We ran HSE06 on ThCr2Si2-type LaCo2P2 (space group I4/mmm) (at 4 GPa) and found that its density of states within about 0.2 eV of the Fermi energy is 0.419 states/eV per atom, its spin polarization around the Fermi energy is 12.29 % and its maximum spin magnetic moment on a single atom is 0.886 μ_B. When LaCo2P2 (tetragonal ThCr2Si2-type, I4/mmm) at ambient pressure is measured, the ordered moment is 0.44 μB (for Co, neutron powder diffraction).

We ran v2-sregTM on LiIrS2 (space group P63/mmc) and found that its computed energy gap is 1.00 eV.

When Al5P3As2 (space group R3m) ((0001) in-plane biaxial strain of +2.4%) is calculated with r²SCAN, the unit-cell edge length a is 4.021 Å, the lattice parameter c is 47.55 Å, the crystallographic density D_x is 2.826 g/cm^3, the mean NN distance is 2.401 Å, the d_min(As–first shell) is 2.457 Å and the distance from As to its farthest first-shell neighbor is 2.462 Å.

When Zn2SiGeSe6 (space group R3) (+1.5% [0001] uniaxial strain, lateral dimensions fixed) is calculated with HSE06+D3(BJ), the lowest ω_opt(Γ) (< 0 if imaginary) is 48.53 1/cm.

We ran r²SCAN on Ti4Pt4Sn3Si (space group Pmm2) and found that its volume per atom is 19.0 Å^3/atom.

We ran GGA-PBEsol on AuCu4 (space group I4/m) and found that its lowest ω_opt(Γ) (< 0 if imaginary) is 122.3 1/cm.

When GeSi2 (space group Imma) (-1% uniaxial strain along [010]) is calculated with HSE06, the computed minimum direct energy gap is 1.545 eV.

We ran r²SCAN on Al4P2AsSb (space group I-4) and found that its volume per atom is 23.1 Å^3/atom.

When InB4N3As2 (space group R3m) is calculated with GGA-PBEsol (remark: without LO-TO splitting), the ω_max(Γ) is 1088 1/cm.

We ran r2SCAN+D3(BJ) on Ba3Sr3Se2Te4 (space group C2) (remark: doubtful) and found that its average electron effective mass is 0.39 mₑ.

When GaAl6As5P2 (space group R3m) is calculated with GGA-PBEsol, the average electron effective mass is 0.32 mₑ.

We ran WC on In2AlP2As (space group I-4m2) and found that its computed energy gap is 0.76 eV.

When Ag2HgSnSTe3 (space group Cm) is calculated with CAM-B3LYP+SOC, the computed energy gap is 2.53 eV.

We ran rVV10 on tungsten sulfide tetrachloride (WSCl4) (space group P-1) and found that its enthalpy of formation is -1.02 eV/atom.

When ZrCo3Al2 (space group P4/mmm) is calculated with r²SCAN (remark: without LO-TO splitting), the ω_max(Γ) is 391 1/cm.

When HfFeIrAl (space group F-43m) is calculated with revTPSS, the hole effective mass m_h* harmonically averaged over directions is 0.218 mₑ.

We ran HSE06 on Hg3Mg3Se5Te (space group P3m1) and found that its computed minimum direct energy gap is 0.747 eV and its hole effective mass m_h* harmonically averaged over directions is 0.258 mₑ.

When Ag2Zn2TeO6 (space group C2/m) is calculated with GGA-PBEsol, the bulk modulus is 81 GPa.

When MgZn5S4Te2 (space group P3m1) is calculated with PET-MAD-S 1.6 (machine-learned potential), the enthalpy of formation is -0.87 eV/atom.

We ran mTASK on MgAl2O4 spinel (space group Fd-3m) (+1% uniaxial strain along [110]) and found that its computed minimum direct energy gap is 8.231 eV.

When Mn4Zn3GaSi4 (space group Amm2) is calculated with LDA (remark: doubtful: it includes the strain energy of another functional's geometry), the enthalpy of formation is -0.11 eV/atom.

We ran PET-OMat-S (machine-learned potential) on half-Heusler ZrNiGe (space group F-43m) (+3% biaxial strain in the (001) plane, other dimensions held) and found that its energy relative to the unstrained structure is 28.00 meV per atom and its mean biaxial stress (tension positive) is 8.051 GPa.

We ran r2SCAN+SOC on GaSiSb (space group P-3m1) and found that its density of states within about 0.2 eV of the Fermi energy is 0.032 states/eV per atom.

When Ruddlesden–Popper Sr3Ti2O7 (space group I4/mmm) (+0.8% biaxial strain in the (001) plane) is calculated with GGA-PBEsol, the volume per atom is 12.9 Å^3/atom. Measurements on unstrained Sr3Ti2O7 (I4/mmm) find a volume of 12.92 Å³/atom (diffraction).

We ran PET-OMat-S (machine-learned potential) on Cd2ScZn (space group F-43m) and found that its v_L (polycrystal) is 3.726 km/s, its isotropic aggregate V_S is 1.898 km/s and its elastic Debye temperature θ_D is 234.2 K.

When BaZnGa2Ge (space group I-4m2) is calculated with r²SCAN, the density of states within about 0.2 eV of the Fermi energy is 0.316 states/eV per atom, the Drude plasma energy ħω_p averaged over directions is 4.053 eV, the Drude plasma frequency for light polarized in the basal plane is 4.576 eV, the bare c-axis plasma frequency ω_p,c is 2.719 eV, the bulk resistivity × MFP, directional mean is 21.12 10⁻¹⁶ Ω m² and the ρλ perpendicular to the c-axis is 16.88 10⁻¹⁶ Ω m².

We ran GGA-PBEsol on Pt2CuAu (space group I4/mmm) (cell parameters taken from Pt2CuZn) and found that its ρ(300 K) is 8.5 μΩ-cm.

When Rb3MoO3F3 (space group R3) is calculated with PBE0-1/3, the computed energy gap is 7.11 eV.

When CaSe2 (space group C2/c) is calculated with PET-OMat-S (machine-learned potential), the volume per atom is 26.6 Å^3/atom.

When FeMn3B2 (space group Fmm2) is calculated with PET-OMat-S (machine-learned potential), the enthalpy of formation is -0.38 eV/atom.

When Cs2KRbSe2 (space group P-4m2) is calculated with r²SCAN, the crystallographic density D_x is 3.307 g/cm^3, the mean NN distance is 3.542 Å, the unit-cell edge length a is 5.796 Å, the lattice parameter c is 8.195 Å and the mean Se-site bond distance (CN = 8) is 3.549 Å.

We ran PET-OMAD-S (machine-learned potential) on CdO (space group R3m) and found that its lowest ω_opt(Γ) (< 0 if imaginary) is 40.38 1/cm.